formula; symmetry; theory; mean atomic volume [Å^3/atom]; lab value
Be7SiN6; Pmm2; r2SCAN meta-GGA; 7.2; -
Li2AcAlS4; I-42m; r2SCAN meta-GGA; 21.0; -
MgAlAsSe; R3m; r2SCAN+rVV10; 24.3; -
Ge7Se8; Amm2; r2SCAN+rVV10; 26.7; -
LiLu2O2(BO3); Pbam; HSE06 hybrid DFT; 11.9; -
LaAgTi2O6; Pc; r2SCANh; 11.7; -
MoO3; P31m; r2SCAN+rVV10; 15.2; MoO3 (Pnma): volume = 12.69 Å³/atom (diffraction)
HfZr2N; Cmc21; r2SCAN meta-GGA; 17.9; -
K7Ba5Cu7O12; Cm; r2SCAN+U; 19.6; -
W4FeB4; C2/m; r2SCAN meta-GGA; 10.3; -
Ge4Te5; P-3m1; r2SCAN+rVV10; 27.2; -
Cs6TlGaSb4; P21/m; r2SCAN meta-GGA; 50.8; -